1. orthorhombic MgNi4Th6N11(001) slab (Immm): r²SCAN+rVV10 work function 3.42 eV
2. TmZrGa4 (C2/m), (10-1) surface: DFT (r2SCAN) work function 4.40 eV
3. Ni3GaSi5 (Imm2), (100) surface, no spin: DFT (r2SCAN) work function 4.85 eV
4. alpha-WB(110) slab (I4_1/amd): DFT (r2SCAN) work function 4.72 eV
5. tetragonal Ru2ZrGa(111) slab (P4/mmm): DFT (r2SCAN) work function 4.48 eV
6. hexagonal NbSe2(0001) slab (P6_3/mmc): vdW-DF-cx work function 5.69 eV; vs expt.: NbSe2 (P63/mmc): work function = 5.9 eV
7. tetragonal Zr2TaSi(210) slab (P4_2/n): DFT (r2SCAN) work function 3.51 eV
8. tetragonal NbV3Re4(114) slab (I4/mmm): DFT (r2SCAN) work function 4.78 eV
9. tetragonal RuInGa2(112) slab (P4_2/mnm): r²SCAN+rVV10 work function 4.23 eV
10. triclinic TaMo5HTe8(001) slab (P-1): DFT (r2SCAN) work function 5.10 eV
11. Ti2MoFe (Fm-3m), (311) surface: DFT (r2SCAN) work function 3.59 eV
12. orthorhombic HfVP(210) slab (Pnma): DFT (r2SCAN) work function 4.00 eV
13. orthorhombic TiAl2Ge(101) slab (Cmcm): DFT (r2SCAN) work function 4.19 eV
14. orthorhombic MoRe2B(011) slab (Cmcm): DFT (r2SCAN) work function 4.94 eV
15. tetragonal LiTaAl2(001) slab (P4/mmm): DFT (r2SCAN) work function 3.04 eV
16. orthorhombic MnCo2B(001) slab (Pnma): DFT (r2SCAN) work function 4.48 eV
17. hexagonal Hf3Ta2Si3(0001) slab (P6_3/mcm): DFT (r2SCAN) work function 3.60 eV
18. Mg2Ni3Pt (R-3m), (10-11) surface: DFT (r2SCAN) work function 3.49 eV
19. orthorhombic Hf4SiN2(110) slab (Cmcm): DFT (r2SCAN) work function 2.99 eV
20. Er2RhAs2 (P63/mmc), (11-28) surface: r²SCAN+rVV10 work function 4.10 eV
21. AlB2-type MnB2(10-11) slab (P6/mmm): DFT (r2SCAN) work function 4.80 eV; vs expt.: MnB2 (P6/mmm): work function = 4.14 eV (thermionic constant term, thermionic emission)
22. tetragonal HfZr2S(110) slab (P4_2/n): DFT (r2SCAN) work function 3.25 eV
23. rhombohedral ScTi2Mo2Ru2(10-14) slab (R-3m): DFT (r2SCAN) work function 3.86 eV
24. tetragonal Sc3Cu4Au(110) slab (P4/mmm): DFT (r2SCAN) work function 3.88 eV